compound & space group & case & experiment & functional & remark & result \\
\hline
MgSiO3 post-perovskite & Cmcm & - & MgSiO3 (R-3): highest zone-centre phonon 802 cm⁻¹ (powder, 293 K, Raman spectroscopy) & MACE-MPA-0 (machine-learned potential) & without LO-TO splitting & highest-frequency Γ mode without LO–TO splitting 788 cm⁻¹ \\
Al3As2N & Cmc21, no. 36 & - & - & DFT-PBEsol & doubtful & electron effective mass 0.33 mₑ \\
Cs2SnI3Br & I4mm & - & - & DFT (LDA) & - & mean atomic volume 47.2 Å^3/atom \\
ZnSbInS4 & Imma, no. 74 & - & - & DFT (r2SCAN) & - & electron effective mass 0.25 mₑ \\
magnesium yttrium fluoride (MgY2F8) & C2/m, no. 12 & uniaxial strain ε = -1.5% along [010] & - & revPBE0 & - & computed smallest direct gap 10.55 eV \\
niobium boride (Nb3B4) & Immm, no. 71 & sheared by +3% between the [010] and [001] axes & - & r2SCAN+SOC & - & average DOS within approximately ±0.2 eV of the Fermi level 0.286 states/eV per atom; E_strained − E_unstrained 7.042 meV atom⁻¹; shear stress 7.182 GPa \\
MoGe2C3 & P3m1, no. 156 & - & - & DFT (r2SCAN) & - & D_calc 6.242 g/cc; mean distance to the closest neighbouring atom 1.985 Å; cell parameter a 3.204 Å; lattice parameter c 8.294 Å; average nearest-neighbor distance at the 4-coordinate Ge site 1.977 Å \\
potassium indium selenide (KInSe) & Cmcm, no. 63 & - & - & hybrid DFT (HSE06) & - & mean atomic volume 31.8 Å^3/atom \\